First-principles data

According to LDA, RbLiMgF4 [P4/mmm] (at 4 GPa) has a computed Eg of 5.64 eV.
At the PBEsol level, ScCu2GaO4 [P-3m1] shows a computed Eg of 1.05 eV.
According to HSE06@PBE, Na2HCl [R-3m] (+2% biaxial strain in the (0001) plane) has a computed Eg of 4.98 eV.
At the PBE level, HgZnSe2 [R-3m] shows a computed Eg of 0.00 eV.
According to PBEsol, Ga4P2AsSb [Cm] has a computed Eg of 0.00 eV.
According to PBEsol, Sc5AlN6 [R3] (on the lattice of Ga5AlN6) has a computed Eg of 3.14 eV.
At the PBE+D3 level, monoclinic silver carbonate (+1.2% shear strain between [100] and [010]) shows a computed Eg of 0.46 eV. Measurements on unstrained Ag2CO3 (monoclinic, P21/m) find a band gap of 2.5 eV.
According to PBE+D3, AlB7N8 [P-6m2] (at 3 GPa) has a computed Eg of 2.20 eV.
At the PBEsol level, Y2InN3 [P-3m1] shows a computed Eg of 1.24 eV.
According to PBEsol+D3, CdSTe4 [Pmn21] has a computed Eg of 0.00 eV.
At the PBE level, ReSSe [P-6m2] shows a computed Eg of 0.00 eV. Experiment gives ReSSe (alloy, P-1) an optical gap of 1.39 eV (exciton peak in optical absorption).
At the GW (G₀W₀@PBE) level, GaAlSb2 [P3m1] shows a computed Eg of 0.80 eV.